Sr₂Ga₂Bi in Cmmm ((001) plane strained biaxially by +2%) was studied in MACE-MPA-0 (machine-learned potential), where its volume equals 30.8 Å³/atom.
LiSeAsS in Cm (-0.5% biaxial strain in the (100) plane) was studied in DFT-HSE06, where its volume equals 20.2 Å³/atom.
Within mBEEF, NaMg₃CdP₃ in Pmm2 is found to have a volume of 22.7 Å³/atom.
Within r²SCAN+D3(BJ), Ti₂SnPtS₈ in P2/m is found to have a volume of 20.2 Å³/atom.
Within optB88-vdW, NbHf₂Te₃SSe₂ in Cm is found to have a volume of 26.8 Å³/atom.
MgSnBi2 in P4/mmm was studied in DFT-r2SCAN, where its volume equals 28.3 Å³/atom.
Within r²SCAN+D3(BJ), VTiSe₃Te in Cm is found to have a volume of 22.6 Å³/atom.
Sc₄Pt₂AuNi in R-3m (under an applied pressure of 8 GPa) was studied in PET-OMAD-S (machine-learned potential), where its volume equals 16.3 Å³/atom.
In experiments on Ag3Sn (Pmmn), the volume is 18.49 Å³/atom (diffraction). Ag₃Sn in Fm-3m was studied in r²SCAN-L, where its volume equals 19.5 Å³/atom.
Within DFT (LDA), MgZn₃Te₄ in P-4m2 is found to have a volume of 28.0 Å³/atom.
Pd₂TeSeS₂ in P1 (44% unlike-species pairs, P1 ordering) was studied in DFT-PBEsol, where its volume equals 21.2 Å³/atom.
Within PET-MAD-S 1.6 (machine-learned potential), PbHgSeTe in P2/m is found to have a volume of 29.8 Å³/atom.
Pb₂ScBiO₆ in R-3 was studied in DFT-PBEsol, where its volume equals 14.0 Å³/atom.
CsHg in Pm-3m was studied in optB88-vdW, where its volume equals 47.0 Å³/atom.
Within optB86b-vdW, Ne in Fm-3m (at 4.5 GPa) is found to have a volume of 13.1 Å³/atom.
CuGeBiSe in R3m was studied in DFT-r2SCAN, where its volume equals 25.8 Å³/atom.